Simulation summary

BaMgO6Sn2 (P4/mmm) was studied in MACE-MPA-0 (machine-learned potential), where its volume equals 13.7 Å3/atom. Experiment gives CdGa2S4 (I-4) a smallest direct gap of 3.25 eV (thiogallate, 300 K, forbidden transition, optical). CdGa2S4 (I-4) was studied in HSE06@PBE, where its computed direct band gap equals 3.394 eV. Within DFT-LDA, RhTe (P63/mmc) (remark: doubtful) is found to have a ⟨v_F⟩ of 5.064 10⁵ m/s. Experiment gives PtTi3 (Pm-3n) a = 5.032 Å (A15). Within DFT (PBE), Cr3Si-type PtTi3 is found to have a unit cell dimension a of 5.040 Å, a density ρ of 8.787 g/cm³, an average distance from each atom to its closest neighbor of 2.594 Å, a shortest Ti–X distance (X in the first shell) of 2.520 Å and a distance from titanium to the furthest atom in its first coordination sphere of 3.086 Å. Within DFT (PBEsol), CdZn2S2Se (Imm2) (on the lattice of MgZn2S2Se) is found to have a CBM effective mass of 0.13 mₑ. AlAgCu2 (P2/m) was studied in DFT (PBE), where its average distance from the Al site to its 12 nearest neighbors equals 2.728 Å. ordered Zr0.5Ti0.5S2 (I-4m2) was studied in DFT (PBE), where its volume equals 22.3 Å3/atom. Ge2NbSi6Ti2Zr (C2) was studied in PET-OMat-S (machine-learned potential), where its Voigt–Reuss–Hill shear modulus equals 96.41 GPa, its E_VRH equals 232.7 GPa, its ν (Hill average) equals 0.207, its longitudinal sound velocity v_l (polycrystalline) equals 7.004 km s⁻¹, its S-wave velocity of the polycrystalline material equals 4.258 km s⁻¹ and its Debye temperature from elastic wave velocities equals 562.4 K. Within HSE06@PBE, H4O3Sr (Pmc21) (-0.8% equibiaxial strain in (100)) is found to have a computed energy band gap of 6.25 eV. In experiments on CaSi2 (6-layer polytype, R-3m), the formation enthalpy is -113.4 kJ/mol, or -0.3918 eV/atom (powder, 298 K, Knudsen effusion mass spectrometry and microbalance). tr3-CaSi2 (R-3m configuration 1 prior to optimization) was studied in PET-MAD-S 1.6 (machine-learned potential), where its heat of formation equals -0.42 eV atom⁻¹. Within MACE-MPA-0 (machine-learned potential), N4NbTa2Ti (P2/m) is found to have a Voigt–Reuss–Hill shear modulus of 84.95 GPa, an E_VRH of 232.8 GPa, a ν (Hill average) of 0.370, a longitudinal sound velocity v_l (polycrystalline) of 6.122 km s⁻¹, a S-wave velocity of the polycrystalline material of 2.781 km s⁻¹ and a Debye temperature from elastic wave velocities of 425.5 K. MoRu4 (P-6m2) ((0001) in-plane biaxial strain of +2%, no out-of-plane cell relaxation) was studied in WC, where its N(E) within ~0.2 eV of E_F equals 0.980 states/eV per atom. Within PET-OMat-S (machine-learned potential), GeN4Si2 (Cc) (-2.25% equibiaxial strain in (001)) is found to have a volume of 10.0 Å3/atom. Within PBE+D3(BJ), ordered CdSe0.5Te0.5 (P-4m2) is found to have a Voigt–Reuss–Hill shear modulus of 13.18 GPa, an E_VRH of 36.07 GPa and a total energy with respect to the R3m structure of -3.77 meV per atom. Al4PN3 (P-43m) was studied in DFT-LDA, where its incompressibility equals 157 GPa. A 2D slab of Br2Ge was studied in HSE06@PBE, where its computed energy band gap equals 3.15 eV. Within DFT (PBE), As2AuBa2Pt (P-6m2) (+1.5% equibiaxial strain in (11-20)) is found to have a volume of 27.8 Å3/atom. GaSbTi6 (P-6m2) was studied in DFT-LDA (remark: doubtful: it includes the strain energy of another functional's geometry), where its heat of formation equals -0.36 eV atom⁻¹. Within DFT (PBE), SnGeSi2O8 (P2/m) is found to have a CBM effective mass of 0.28 mₑ. monoclinic HfO2 was studied in DFT (r2SCAN), where its CBM effective mass equals 1.51 mₑ. Fe4TiMnO8 (Imm2) was studied in DFT (r2SCAN), where its max. atomic spin moment m_s equals 4.310 Bohr magnetons. As measured, Pb0.5Sr0.5TiO3 (alloy) has an optical gap of 3.55 eV (film). O6PbSrTi2 (Imm2) (+3% [001] uniaxial strain) was studied in PBE+U, where its computed energy band gap equals 2.76 eV. O6Pb2TiZr (Amm2) was studied in revPBE (remark: doubtful), where its CBM effective mass equals 0.97 mₑ. In experiments on unstrained FePS3 (monoclinic layered, C2/m), the ordered moment is 4.52 μB (single crystal, for Fe, 2 K, single-crystal neutron diffraction). FePS3 (C2/m) (-1.2% equibiaxial strain in (001)) was studied in rev-vdW-DF2 (remark: not the ground state), where its max. atomic spin moment m_s equals 3.081 Bohr magnetons, its energy relative to the unstrained structure equals 2.874 meV per atom and its average in-plane stress (σ_xx + σ_yy)/2 (tensile > 0) equals -1.935 GPa.